First-principles data

BaZnSbF (space group P4/nmm) | PBEsol+D3(BJ) | atomic volume 22.4 A^3/atom [lab value: volume 24.08 Å³/atom (293 K, diffraction)]
copper oxide (CuO) (space group P42/mmc, tetragonal) | PBE+D4 | DOS within ~0.2 eV of EF 0.544 states/eV per atom | ⟨vF⟩ 3.041 10⁵ m/s
In2Si2O7 (space group C2/m, monoclinic), biaxially strained by +2% in the (001) plane | HSE06@PBE | calculated band gap 4.51 eV
Sc3BPb (space group Pm-3m, cubic) | PET-OMat-S (machine-learned potential) | speed of sound (longitudinal, polycrystalline) 5.521 km s⁻¹ | aggregate shear-wave velocity VS 3.464 km s⁻¹ | ΘD (elastic) 414.6 K
zinc-blende GaN (space group F-43m), -2.4% biaxial strain in the (001) plane | PBE+D3(BJ)-ATM (remark: without LO-TO splitting) | highest-frequency Γ mode without LO–TO splitting 559 cm^-1 [lab value: unstrained GaN (F-43m): highest zone-centre phonon 552 cm⁻¹]
S (space group P3121, trigonal) | DFT-PBEsol | atomic volume 24.9 A^3/atom [lab value: S (Fddd): volume 26.15 Å³/atom (293 K, diffraction)]
ordered Hf0.5Zr0.5SeTe (space group P-3m1, trigonal), ε_biax = +3% in the (0001) plane, all other strains zero | rev-vdW-DF2 | DOS within ~0.2 eV of EF 0.258 states/eV per atom | E(ε) − E(0) 15.99 meV atom⁻¹ | average in-plane normal stress (+ tensile, − compressive) 2.819 GPa
Al3B5N8 (space group P3m1), at 1 GPa | DFT (LDA) | DOS within ~0.4 eV of EF 0.177 states/eV per atom
ordered Na2MgSe0.5S1.5 (space group Fmm2, orthorhombic) | DFT-PBEsol | cell length a 8.845 Å | unit cell dimension b 8.870 Å | length of lattice vector c 12.90 Å | mass per unit volume 2.072 g/cc | mean nearest-neighbour distance 2.638 Å | shortest Mg–X distance (X in the first shell) 2.554 Å
ordered W0.5Mo0.5S2, two-dimensional structure, +0.75% in-plane uniaxial strain perpendicular to the shortest lattice vector | DFT-PBE | electron affinity (EA) 4.04 eV
Ga2AlP2Sb (space group P3m1, trigonal) | DFT (LDA) | formation energy -0.30 eV per atom
InB7N8 (space group Cmm2), at 4 GPa | DFT-HSE06 | calculated Eg (direct) 3.954 eV
Mg3O2Se (space group P-3m1), on the lattice of Mg3O2S | DFT-PBE (remark: doubtful: differences from other cells or methods may come from unequal k-meshes, smearings or other settings) | bulk elastic modulus 135 GPa
Fe3Si (space group Fm-3m), on the lattice of Fe3Ga | DFT-PBEsol | DOS within ~0.2 eV of EF 0.783 states/eV per atom | ⟨vF⟩ 2.754 10⁵ m/s | spin polarisation near the Fermi level -17.18 % | largest atomic spin magnetic moment 2.554 Bohr magnetons [lab value: unstrained Fe3Si (Fm-3m): ordered moment 1.2 μB (for Fe)]
molybdenum arsenide (MoAs) (space group I41md, tetragonal), using the TaAs cell parameters | SCAN | DOS within ~0.2 eV of EF 0.692 states/eV per atom | ⟨vF⟩ 3.499 10⁵ m/s
ordered Sn0.75Si1.25GeC (space group P3m1, trigonal) | DFT-r2SCAN | cell length a 3.656 Å | length of lattice vector c 24.52 Å | mass per unit volume 4.886 g/cc | mean nearest-neighbour distance 2.166 Å | shortest C–X distance (X in the first shell) 1.886 Å | longest C–X distance (X = first-shell neighbor) 2.232 Å